Computed values

Crystal	Symmetry	Case	Method	Result	expt.
tetragonal Au7Fe	No. 139	[110] axis strained uniaxially by -2%	PBEsol	lattice parameter a 5.672 Å; unit-cell edge length c 8.219 Å; density ρ 18.02 g/cm^3; average nearest-neighbor distance 2.836 Å; shortest Fe nearest-neighbour distance 2.836 Å; longest Fe bond length in the first coordination shell 2.889 Å	-
Ni2In5	I4/mmm	at 8 GPa	PBE	lattice parameter a 3.102 Å; unit-cell edge length c 26.89 Å; density ρ 8.874 g/cm^3; average nearest-neighbor distance 2.805 Å; ⟨dNN⟩ (Ni site, 13-fold coordination) 2.844 Å	-
orthorhombic Co2PbSb	No. 38	-	PBE	lattice parameter a 3.947 Å; b lattice parameter 3.757 Å; unit-cell edge length c 9.710 Å	-
monoclinic Ge2NaO6V	No. 15	-	PBE+U	lattice parameter a 10.18 Å; b lattice parameter 8.952 Å; unit-cell edge length c 5.592 Å; lattice angle β of the conventional cell 106.5 degrees	a = 9.96, b = 8.853, c = 5.486 Å (295 K, on the paper's own axes)
triclinic Be4Br3I5	No. 1	at a pressure of 0.5 GPa	r²SCAN+D3(BJ)	lattice parameter a 6.805 Å; b lattice parameter 6.822 Å; unit-cell edge length c 8.208 Å; density ρ 4.128 g/cm^3; average nearest-neighbor distance 2.282 Å; shortest Be nearest-neighbour distance 2.189 Å	-
Ag3In3SnSb	Pm	-	r²SCAN	lattice parameter a 5.666 Å; b lattice parameter 4.545 Å; unit-cell edge length c 7.439 Å; density ρ 7.877 g/cm^3; average nearest-neighbor distance 2.831 Å; lattice angle β of the conventional cell 90.74 degrees	-
Nb3Mo3Al2	Pmm2	-	r²SCAN	lattice parameter a 5.059 Å; b lattice parameter 5.069 Å; unit-cell edge length c 5.055 Å; density ρ 7.950 g/cm^3; average nearest-neighbor distance 2.587 Å; shortest Al nearest-neighbour distance 2.809 Å	-
cubic AlIn3P4	No. 215	-	PBEsol	lattice parameter a 5.770 Å; density ρ 4.281 g/cm^3; average nearest-neighbor distance 2.445 Å; shortest In nearest-neighbour distance 2.537 Å; longest In bond length in the first coordination shell 2.537 Å	-
Zn2PbSn	Pm	+2% biaxial strain in the (001) plane	PBE	lattice parameter a 4.239 Å; b lattice parameter 4.250 Å; unit-cell edge length c 5.561 Å; density ρ 8.121 g/cm^3; average nearest-neighbor distance 2.773 Å; shortest Sn nearest-neighbour distance 2.939 Å	-
orthorhombic AlAs4GaIn2	No. 25	(010) biaxial strain, ε = +2.4%	PBEsol	lattice parameter a 4.253 Å; b lattice parameter 4.098 Å; unit-cell edge length c 12.05 Å; density ρ 4.950 g/cm^3; average nearest-neighbor distance 2.550 Å; shortest Ga nearest-neighbour distance 2.502 Å	-
marcasite-type RuSb2	Pnnm	-	PBEsol	lattice parameter a 5.957 Å; b lattice parameter 6.663 Å; unit-cell edge length c 3.174 Å; density ρ 9.084 g/cm^3; average nearest-neighbor distance 2.615 Å	a = 5.951, b = 6.674, c = 3.179 Å (diffraction, on the paper's own axes), density = 9.063 g/cm³ (loellingite, 298 K)
FeCo6Pt7	P4/mmm	-1.5% biaxial strain in the (001) plane	PBE	lattice parameter a 2.659 Å; unit-cell edge length c 26.56 Å; density ρ 15.69 g/cm^3; average nearest-neighbor distance 2.659 Å; shortest Fe nearest-neighbour distance 2.659 Å; longest Fe bond length in the first coordination shell 2.698 Å	-
In6As5N	P31m	-2.4% biaxial strain in the (0001) plane	r²SCAN	lattice parameter a 7.054 Å; unit-cell edge length c 6.943 Å; density ρ 5.980 g/cm^3; average nearest-neighbor distance 2.419 Å; shortest N nearest-neighbour distance 2.178 Å; longest N bond length in the first coordination shell 2.191 Å	-
trigonal BGaP2	No. 156	(0001) biaxial strain, ε = -0.8%	PBEsol	lattice parameter a 3.460 Å; unit-cell edge length c 5.920 Å; density ρ 3.855 g/cm^3; average nearest-neighbor distance 2.068 Å; shortest P nearest-neighbour distance 1.973 Å; longest P bond length in the first coordination shell 2.330 Å	-
hexagonal C3Nb3Y	No. 187	(0001) biaxial strain, ε = -3%	PBE	lattice parameter a 3.372 Å; unit-cell edge length c 11.16 Å; density ρ 6.098 g/cm^3; average nearest-neighbor distance 2.096 Å; shortest Nb nearest-neighbour distance 1.947 Å; longest Nb bond length in the first coordination shell 2.429 Å	-
monoclinic Au6BiIn4Sn	No. 12	(010) biaxial strain, ε = -3.6%	PBE	lattice parameter a 14.19 Å; b lattice parameter 5.328 Å; unit-cell edge length c 9.192 Å; density ρ 11.80 g/cm^3; average nearest-neighbor distance 2.806 Å; shortest Au nearest-neighbour distance 2.764 Å	-
orthorhombic O6PbSc2Zr	No. 31	-	PBE	lattice parameter a 7.985 Å; b lattice parameter 5.829 Å; unit-cell edge length c 5.515 Å; density ρ 6.266 g/cm^3; average nearest-neighbor distance 2.134 Å	-
orthorhombic GeO4Si	No. 46	-	PBE	lattice parameter a 5.429 Å; b lattice parameter 9.224 Å; unit-cell edge length c 10.04 Å; density ρ 2.176 g/cm^3; average nearest-neighbor distance 1.660 Å; shortest Ge nearest-neighbour distance 1.731 Å	-
orthorhombic Bi4Nb3Ta	No. 25	at a pressure of 6 GPa	PBE	lattice parameter a 3.795 Å; b lattice parameter 3.807 Å; unit-cell edge length c 12.22 Å; density ρ 12.18 g/cm^3; average nearest-neighbor distance 2.843 Å; shortest Ta nearest-neighbour distance 2.845 Å	-
SnGe3Si2N8	Pm	-1% uniaxial strain along [100]	PBEsol	lattice parameter a 7.829 Å; b lattice parameter 3.076 Å; unit-cell edge length c 8.040 Å; density ρ 4.922 g/cm^3; average nearest-neighbor distance 1.798 Å; shortest Si nearest-neighbour distance 1.704 Å	-
tetragonal CoMn	No. 123	(110) biaxial strain, ε = -2%	PBEsol	lattice parameter a 2.413 Å; unit-cell edge length c 3.399 Å; density ρ 9.559 g/cm^3; average nearest-neighbor distance 2.384 Å; shortest Co nearest-neighbour distance 2.384 Å; longest Co bond length in the first coordination shell 2.432 Å	-
SnSTe	P3m1	-	rev-vdW-DF2	lattice parameter a 3.896 Å; unit-cell edge length c 12.45 Å; density ρ 5.649 g/cm^3; average nearest-neighbor distance 2.800 Å	-
B2 CuPd	No. 221	-	PBEsol	lattice parameter a 2.969 Å; density ρ 10.79 g/cm^3; average nearest-neighbor distance 2.571 Å	a = 3.004 Å (CsCl type)
orthorhombic BaCoOS	No. 63	-	PBE	lattice parameter a 3.985 Å; b lattice parameter 12.72 Å; unit-cell edge length c 6.151 Å; density ρ 5.203 g/cm^3; average nearest-neighbor distance 2.273 Å	a = 3.988, b = 12.755, c = 6.107 Å (X-ray powder diffraction, on the paper's own axes)